Computed values

r2SCAN+rVV10 predicts that perovskite strontium hafnium sulfide (space group Pnma) has an incompressibility of 81 GPa. DFT (PBE) predicts that Be₅SiB₃ (space group Imm2) has an incompressibility of 157 GPa. r2SCAN meta-GGA predicts that YGeB (space group P6̄m2) has an incompressibility of 121 GPa. r2SCAN meta-GGA gives Ta₂BaNaO₆ (space group P6₃/mmc) an incompressibility of 161 GPa. DFT (PBE) gives CeSrN₂ (space group R3̄m) an incompressibility of 115 GPa. r2SCAN meta-GGA predicts that ZnAu₂Y₂ (space group Immm) has an incompressibility of 91 GPa. r2SCAN+rVV10 gives AlPdF₅ (space group Imma) (non-spin-polarized) an incompressibility of 43 GPa. r2SCAN meta-GGA predicts that Pd₃LaS₄ (space group Pm3̄n) has an incompressibility of 108 GPa. r2SCAN meta-GGA gives CoReW₂ (space group Cmcm) an incompressibility of 247 GPa. DFT (PBE) predicts that Be₂Mg₅B₁₂ (space group P2/m) has an incompressibility of 141 GPa. r2SCAN meta-GGA gives Cu2MgSnS4 (space group Pm) (no spin) an incompressibility of 77 GPa. DFT (PBE) predicts that ZnIrOsTa (space group F4̄3m) has an incompressibility of 258 GPa. r2SCAN meta-GGA gives TaNaO₂ (space group R3m) an incompressibility of 168 GPa. r2SCAN meta-GGA predicts that PdIr₂B₃ (space group P6₃/mmc) has an incompressibility of 251 GPa. r2SCAN+rVV10 predicts that WOCl₃ (tungsten oxytrichloride) (space group P1̄) has an incompressibility of 22 GPa. DFT (PBE) predicts that A15 Nb3Al (space group Pm-3n) has an incompressibility of 161 GPa. Experiment gives it a bulk modulus of 177 GPa (powder).